First-principles data

Ca2LaNbO6 (space group I4/m) by MN12-SX => calculated bandgap energy 4.7 eV
PbSbO2I (space group Cmcm, #63) by GW (G₀W₀@HSE06) => calculated bandgap energy 2.9 eV [experiment: PbSbO2I (alloy, I4/mmm): band gap 2.48 eV (UV/Vis diffuse reflectance)]
Mg5SSe4 (space group Immm), at 4 GPa by PBEsol => calculated bandgap energy 1.9 eV
MgAl2GeN4 (space group I-42m, #121), -1.5% (100) biaxial strain by TPSS => calculated bandgap energy 3.4 eV
CsRbTe (space group P4/nmm, #129), (001) plane strained biaxially by +3%, remaining dimensions unchanged by DD-RSH-CAM => calculated bandgap energy 3.6 eV
RbIn2ClBr2 (space group I4/mmm) by r²SCAN => calculated bandgap energy 2.0 eV
Ba2HgO2Cl2 (space group C2/m, #12) by HSE06 => calculated bandgap energy 5.1 eV
Pt3Pd2 (space group P-3m1, #164) by PBEsol+DMFT => calculated bandgap energy 0.0 eV
Ca2LaTaO6 (space group R-3, #148) by DD-RSH-CAM+SOC => calculated bandgap energy 6.7 eV
Ca2RhCuGa (space group Imm2, #44) by LDA => calculated bandgap energy 0.0 eV
AlGa3P4 (space group P3m1, #156) by HSE06 => calculated bandgap energy 2.2 eV
Ca2MgAsClI2 (space group Pm) by HSE06 => calculated bandgap energy 1.9 eV
Ga4P2AsSb (space group I-42m, #121) by HSE06 => calculated bandgap energy 1.4 eV
Mg3MoP4 (space group Pmn21), +1% uniaxial strain along [100] by LDA => calculated bandgap energy 0.6 eV
Mg3CdSe4 (space group Cmmm, #65) by r²SCAN => calculated bandgap energy 1.3 eV
YSbO4 (space group I4_1/amd, #141) by r2SCANh => calculated bandgap energy 4.1 eV
BZO (space group R-3c, #167) by LAK => calculated bandgap energy 3.9 eV [experiment: BaZrO3 (perovskite, Pm-3m): band gap 5.0 eV (powder, optical spectroscopy)]
Zn5SSe2Te2 (space group R3m, #160) by OFR2 => calculated bandgap energy 0.0 eV
HfSiGe2O8 (space group Pmmm, #47) by DD-RSH-CAM => calculated bandgap energy 5.0 eV
LiSnBr3 (space group P2_1/m, #11), [100]–[010] shear strain: +2.25% by PBEsol => calculated bandgap energy 2.3 eV
BaSrAu2Si4P6 (space group Pm, #6) by HSE06 => calculated bandgap energy 1.3 eV
Ti2WAl9 (space group Fmmm) by LDA => calculated bandgap energy 0.0 eV
InSbGeTe4 (space group R3m, #160), -1% (0001) biaxial strain by HSEsol+SOC => calculated bandgap energy 0.2 eV
hexagonal zinc telluride (space group P6_3mc, #186), +2% (11-20) biaxial strain by LDA => calculated bandgap energy 0.7 eV [experiment: ZnTe (P63mc): band gap 2.3 eV (nanostructure, micro-photoluminescence of single nanowires at room temperature)]
ScGa2AlN4 (space group P2/m) by MS2 => calculated bandgap energy 1.6 eV
InAl4P5 (space group I-4) by r2SCAN0 => calculated bandgap energy 3.2 eV
MoPtTe4 (space group P-3m1) by r2SCAN+SOC => calculated bandgap energy 0.0 eV
SrGaAs (space group P3m1, #156), same cell size and shape as SrGaSb by AM05 => calculated bandgap energy 0.5 eV
Ga4As2BiP (space group I-4, #82) by SOGGA (remark: doubtful: the gap is so narrow that the bands may be crossed or inverted) => calculated bandgap energy 0.0 eV
Mg3Zn4O7 (space group R3m, #160) by HSE06 => calculated bandgap energy 3.0 eV
MgPbSi2Sb4 (space group I-4), on the lattice of MgCdSi2Sb4 by HSE06 => calculated bandgap energy 0.0 eV
SrAg5 (space group P6/mmm, #191), same cell size and shape as SrMg5 by PBEsol => calculated bandgap energy 0.0 eV